{"compound": "Nd10OSe14", "space_group": "I41/acd", "system": "geometry: r2SCAN-rVV10", "method": "G0W0 from r²SCAN", "remark": "4f levels left out", "calculated smallest direct gap [eV]": 2.66}
{"compound": "Bi12SiO20", "space_group": "I23", "system": "on the r2SCAN structure", "method": "evGW0", "calculated smallest direct gap [eV]": 4.26}
{"compound": "NaYTe4O10", "space_group": "P42/nbc", "method": "optB86b-vdW", "calculated smallest direct gap [eV]": 3.14}
{"compound": "filled skutterudite Fe4CeP12", "space_group": "Im-3", "system": "geometry: r2SCAN", "experiment": "band gap 0.13 eV (filled skutterudite, single crystal, fit to activated behaviour)", "method": "LC-ωPBE", "calculated smallest direct gap [eV]": 5.80}
{"compound": "calcite-type GaBO3", "space_group": "R-3c", "system": "on the r2SCAN structure", "method": "B3LYP", "calculated smallest direct gap [eV]": 6.55}
{"compound": "Ga4Pb4GeS12", "space_group": "P-421c", "experiment": "band gap 2.35 eV (tetragonal, approximate)", "method": "PBE0", "calculated smallest direct gap [eV]": 3.99}
{"compound": "alpha-beryllium sulphate", "method": "LAK", "calculated smallest direct gap [eV]": 7.99}
{"compound": "BaTi5O11", "space_group": "P21/c", "method": "PBE+D3", "calculated smallest direct gap [eV]": 2.70}
{"compound": "α-germanium monoselenide", "experiment": "smallest direct gap 1.15 eV (single crystal, room-temperature absorption)", "method": "rev-vdW-DF2", "calculated smallest direct gap [eV]": 0.88}
{"compound": "h-terbium indate", "system": "geometry: r2SCAN", "method": "G0W0 from r²SCAN", "remark": "4f levels left out", "calculated smallest direct gap [eV]": 4.22}
{"compound": "Re2O7", "space_group": "P212121", "method": "BLYP", "remark": "it relaxed far from the starting structure", "calculated smallest direct gap [eV]": 2.83}
{"compound": "monoclinic germanium monophosphide", "space_group": "C2/m", "system": "geometry: r2SCAN-rVV10", "experiment": "band gap 0.9 eV", "method": "PBEsol-1/2", "calculated smallest direct gap [eV]": 0.98}